DFT results

Calculations on an isolated sheet of Si₃H (biaxial in-plane strain ε = +1%) with LDA yield a lowest optical phonon frequency at Γ (imaginary shown as negative) of 68.12 cm^-1.
With PET-OMAD-S (machine-learned potential), we obtain for tantalum(III) nitride (TaN) (#194) a modulus of rigidity (Hill average) of 196.8 GPa, a Hill-averaged Young's modulus of 488.8 GPa, an elastic stiffness constant C11 of 524.7 GPa, an elastic stiffness constant C12 of 202.6 GPa, an elastic stiffness constant C13 of 175.0 GPa and an elastic stiffness constant C33 of 701.2 GPa. Measurements on TaN (hcp) find a Young's modulus of 575.6 GPa.
With PBE, we obtain for Au₅FBr₄ (#139) a formation energy per atom of 0.05 eV/atom.
Calculations on TiNbGe2 (R-3m) with SevenNet-l3i5 (machine-learned potential) yield a formation energy per atom of -0.34 eV/atom.
With PBE, we obtain for VSeO₅ (#62) (with the lattice vectors of SnSeO₅) (remark: doubtful) an average DOS within approximately ±0.4 eV of the Fermi level of 0.237 states/eV per atom and a spin polarisation of the electronic states near the Fermi level of 93.52 %.
With PBEsol, we obtain for hcp Cu (P63/mmc) (+2% biaxial strain in the (0001) plane) a lowest optical phonon frequency at Γ (imaginary shown as negative) of 117.1 cm^-1.
With LDA, we obtain for NaCl-type indium monoantimonide a bulk modulus of 62 GPa. When InSb (phase not stated) is measured, the bulk modulus is 46.9 GPa (298 K, cubic, from single-crystal elastic constants).
Calculations on CoNi₂Si₆ (#71) (-1% (001) biaxial strain) with LDA yield a mean atomic volume of 12.4 Å^3/atom.
Calculations on Ge2SiN4 (Cc) with r²SCAN yield a lattice parameter along the a axis of 6.719 Å, a b-axis length of 9.439 Å, a c lattice constant of 5.781 Å, a theoretical density of 5.099 g/cm^3, a mean distance to the closest neighbouring atom of 1.778 Å and a β (conventional cell) of 125.4 degrees.
Calculations on Ti₃Mo₃C₅ (#8) with PET-OMAD-S (machine-learned potential) (remark: without LO-TO splitting) yield a top zone-centre optical mode of 738 cm^-1.
Calculations on zinc silicon nitride (ZnSiN₂) (#156) (+1.6% strain applied along the [1-100] axis) with GW (G₀W₀@PBE) yield a computed smallest direct gap of 1.599 eV.
Calculations on Ca3ZnO4 (Pm-3m) with SevenNet-0 (machine-learned potential) yield a mean atomic volume of 13.1 Å^3/atom.
With PBEsol, we obtain for TaBiV₂O₁₀ (#75) (remark: doubtful) a hole effective mass (harmonic mean over directions) of 1.642 m₀.
With SevenNet-l3i5 (machine-learned potential), we obtain for Ga₂Ru (#123) (remark: without LO-TO splitting) a top zone-centre optical mode of 288 cm^-1.
Calculations on BaAg₂S₂ (#164) with MACE-MPA-0 (machine-learned potential) yield a mean atomic volume of 24.8 Å^3/atom. As measured, it has a volume of 23.97 Å³/atom (diffraction).
With r²SCAN, we obtain for La₂LuAlO₆ (#123) a mean atomic volume of 13.0 Å^3/atom.